Computed values

Ca$_3$Co$_2$O$_6$ in C2/m, #12 | HSE06 hybrid DFT | calculated band gap 3.79 eV; vs experiment: Ca3Co2O6 (R-3c): band gap = 1.55 eV (film, 100 nm, optical absorption)
Mg6Ta2CdC in P-3m1 | r2SCAN meta-GGA | width of the hyperbolic energy window 0.00 eV | chroma √(a*² + b*²) 4 | L* 91 | a* 0.00 | b* 4 | smallest eigenvalue of the plasma frequency tensor 4.08 eV
TiSnO$_3$Te in R$\bar{3}$, #148 | r2SCAN meta-GGA | magnetization M 0.00 Bohr magnetons per atom
La$_6$MoO$_{12}$ in R$\bar{3}$, #148 | HSE06 hybrid DFT | calculated direct band gap 3.75 eV
DyBi$_2$O$_4$I in P4/mmm, #123 | r2SCAN meta-GGA (remark: 4f moments left out) | magnetization M 0.00 Bohr magnetons per atom
Ga$_2$HTe$_2$Cl in Cm, #8 | rev-vdW-DF2 | magnetization M 0.00 Bohr magnetons per atom
NaYPt$_2$Sb$_2$ in P6$_3$/mmc, #194 | r2SCAN meta-GGA | calculated band gap 0.00 eV
Ba$_3$BiN in Pm$\bar{3}$m, #221, element: Ba | PBEsol, harmonic | PBEsol frequency of the lowest zone-center optical mode (imaginary shown as negative) -183 cm^-1 | highest Γ-point phonon frequency without LO-TO splitting (PBEsol) 108 cm^-1 | PBEsol-calculated frequency of the lowest-lying cell-doubling phonon (negative for an unstable mode) -93 cm^-1 | PBEsol minimum phonon frequency ω$_{min}$ (negative if imaginary, otherwise set to 0) -183 cm^-1 | ω$_{max}$ (PBEsol phonons) 329 cm^-1
K$_2$MoO$_3$Se in C2/m, #12 | HSE06 hybrid DFT | calculated direct band gap 3.41 eV
CaSnF$_6$ in Fm$\bar{3}$m, #225 | r2SCAN+rVV10 | V/N 18.5 Å^3/atom
Sr3(BO3)2 in R-3c | HSE06 hybrid DFT | calculated direct band gap 6.45 eV
Mn$_3$(BO$_3$)$_2$ (manganese orthoborate) in Pnnm, #58 | r2SCAN+U | minimum splitting between the top two valence bands near the VBM 0.01 eV | m$_h$* along the lightest direction 4.15 m₀ | largest principal effective mass of holes 24 m₀ | energy separation to the next band at the valence band maximum 0.16 eV | energy of the lowest opposite-spin conduction state above the conduction band minimum 0.00 eV | energy separation between the VBM and the opposite-spin valence band edge 0.00 eV
CaMg2Sb2 in P-3m1, carriers: electrons | full matrix elements in PBEsol, on HSE06's bands | μ$_n$ computed using full matrix elements 160 cm²/Vs
Mg2PbAs2 in P-3m1 | HSE06 with spin-orbit coupling | HSE06+SOC band gap 0.48 eV | E$_{inv}$ (HSE06, negative for inverted bands) 0.48 eV | topological energy gap from the HSE06 hybrid functional 0.00 eV
YCdPb in I4/mmm, #139 | DFT (PBEsol) | minimum eigenvalue of the electron-phonon resistivity tensor ρ$_e$-ph at 300 K 15.96 μΩ·cm | electrical resistivity anisotropy ratio (max/min) 2.27 | electron-phonon resistivity at 77 K in the Ziman approximation 3.93 μΩ·cm | temperature coefficient of the phonon-limited resistivity at 300 K 0.346 % per K | τ$_{Drude}$(300 K) 17.2 fs | Drude plasma frequency ω$_p$ from PBEsol 3.81 eV
NaVMoO$_6$ in P2$_1$/m, #11 | r2SCAN, of the electrons alone, at long wavelengths | optical refractive index 1.983 | Δn 0.373
half-Heusler MnCoSb in F-43m | r2SCAN+rVV10 | magnetization M 1.04 Bohr magnetons per atom; vs experiment: saturation moment per atom = 1.33 μB (C1b)
Li3NbS4 in P-43m | HSE06 hybrid DFT | calculated direct band gap 4.07 eV
shandite-type Ni$_3$In$_2$Se$_2$ | r2SCAN+rVV10 | enthalpy of formation -0.37 eV/atom
YAl$_2$Ge$_2$ in P$\bar{3}$m1, #164 | phonons alone in PBEsol, at 300 K | 300 K mean free path of conduction electrons 10.8 nm
RbTaB$_2$O$_6$ in Pmn2$_1$, #31 | HSE06 hybrid DFT | calculated band gap 5.16 eV
Li$_3$AsSe$_4$ in I$\bar{4}$2m, #121 | GW (G0W0@r2SCAN) | calculated band gap 3.08 eV
BaZn$_2$S$_3$ in P$\bar{4}$m2, #115 | r2SCAN meta-GGA | V/N 22.4 Å^3/atom
Na5InO4 in P-42m | r2SCAN meta-GGA | magnetization M 0.00 Bohr magnetons per atom